Calculated properties

Formula	Symmetry	Theory	Enthalpy of formation [eV per atom]	measured
orthorhombic KNbO3	Amm2, #38	DFT (PBEsol)	-2.6	formation enthalpy -1336 kJ/mol, or -2.769 eV/atom (orthorhombic perovskite, powder, 298 K, oxide melt solution calorimetry with thermochemical cycle)